crystal  symmetry  system  method  remark  electron affinity χ [eV]  expt.
ScInN2  I41/amd  (001) surface, 9.1 Å film  DFT-LDA  -  3.88  -
NaCl-type CaSe(0 0 1) surface  -  5.9-Å-thick slab  DFT (PBEsol)  -  2.61  CaSe (Fm-3m): electron affinity 2.32 eV (temperature dependence of conductivity and thermionic emission)
CdCl2  R-3m  2D form, 1L nanosheet  r2SCAN meta-GGA  -  3.68  -
MgZnO2  R3m  (11-20) surface, 6.5 Å film  DFT (PBEsol)  -  3.57  -
W2MoS3Se3  Cm  sheet, 2 layers  DFT-LDA  doubtful  3.90  -
Ge2SnTe3(0 1 0) surface  Cm  8.5-Å-thick slab  HSE03  -  3.88  -
SnSiO4  I41/amd  (110) surface, 4.6 Å film  DFT-LDA  -  6.75  -
alpha-SSn  Pnma  2D form, 1L nanosheet  DFT-LDA  -  3.48  SSn (Pnma): electron affinity 3.65 eV (single crystal, 300 K, XPS and IPES)
BiSbTe3  R3m  2D form, 3-layer-thick film  PBE+D3(BJ)  doubtful  4.45  -
Cd3MgSSe3(11-20) surface  R3m  4.2-Å-thick slab  DFT (PBEsol)  -  3.76  -
ordered Hf0.5Zr0.5O2(1 1 0) surface  I4_1/a  3.6-Å-thick slab  HSE03  -  1.98  -
wurtzite MgSe(11-20) surface  P6_3mc  10.5-Å-thick slab  PW91  -  3.47  -
Al3PSb2  Imm2  (100) surface, 6.3 Å film  LAK  -  4.97  -
ordered Sc0.5Ga0.5N(11-20) surface  R-3m  7.7-Å-thick slab  DFT-LDA  -  3.45  -
Be3O4Zn(0 1 0) surface  Amm2  17.0-Å-thick slab  HSE06@PBE  -  3.73  -
AlBN2(0 1 0) surface  Pmc2_1  15.1-Å-thick slab  HSE06 hybrid DFT  -  2.72  -
CGeSiSn(11-20) surface  R3m  3.8-Å-thick slab  DFT (PBEsol)  -  4.10  -
AlAuS3(0 1 0) surface  Cc  22.5-Å-thick slab  DFT (PBE)  -  5.82  -
AsSSe2Tl3(0 1 0) surface  Cm  9.6-Å-thick slab  r2SCAN meta-GGA  -  3.23  -
Bi2Sb2SeTe5  Pm  2D form, 2-layer-thick film  DFT-LDA  doubtful  4.92  -
rutile GeO2(0 0 1) surface  P4_2/mnm  7.3-Å-thick slab  DFT (PBE)  -  6.60  -
tetragonal AgGaS2(1 1 0) surface  -  8.2-Å-thick slab  HSE06@PBE  -  4.14  -
ordered Mg0.5Cd0.5S(11-20) surface  P3m1  10.2-Å-thick slab  DFT (PBEsol)  -  3.90  -
ordered GaSe0.5S0.5  C2/m  2D form, 1L nanosheet  PBE+D3(BJ)  -  3.83  -